hexagonal-diamond Ge in P63/mmc
functional: PBE
mean atomic volume: 24.6 Å3/atom
expt.: Ge (Fd-3m): volume 22.64 Å³/atom (298 K, diffraction)

GeO8Si2Sn in #44, +2% biaxial strain in the (010) plane
functional: SevenNet-0 (machine-learned potential)
mean atomic volume: 9.9 Å3/atom

trigonal Se in P3221
functional: vdW-DF-cx
mean atomic volume: 24.2 Å3/atom
expt.: volume 27.26 Å³/atom (diffraction)

lead hafnium titanium oxide Pb2HfTiO6 in #225, +1.2% uniaxial strain along [110]
functional: SevenNet-0 (machine-learned potential)
mean atomic volume: 13.5 Å3/atom

Ni4SiTi3 in #6
functional: PBEsol
mean atomic volume: 12.6 Å3/atom

BiIn5Sb4 in #160
functional: PBEsol
mean atomic volume: 35.3 Å3/atom

strontium lanthanum tantalum oxide Sr2LaTaO6 in #123
functional: PBE
mean atomic volume: 16.5 Å3/atom

indium gallium oxide InGaO3 in #140, at 3 GPa
functional: PBE
mean atomic volume: 11.0 Å3/atom
expt.: InGaO3 (P63/mmc) at ambient pressure: volume 11.42 Å³/atom (diffraction)

Br2CdP2Y2 in #160, -0.75% biaxial strain in the (0001) plane
functional: PBE
mean atomic volume: 29.7 Å3/atom

MnOTeZn in #156, +1% biaxial strain in the (0001) plane
functional: PBE
mean atomic volume: 20.9 Å3/atom

BaAg2As2 in I4/mmm
functional: PET-MAD-S 1.6 (machine-learned potential)
mean atomic volume: 23.5 Å3/atom
expt.: volume 23.02 Å³/atom (295 K, diffraction)

CGeSn2 in #25
functional: PET-OMAD-S (machine-learned potential)
remark: doubtful: it relaxed to a cell whose proportions differ from the given one's by over 8%
mean atomic volume: 21.7 Å3/atom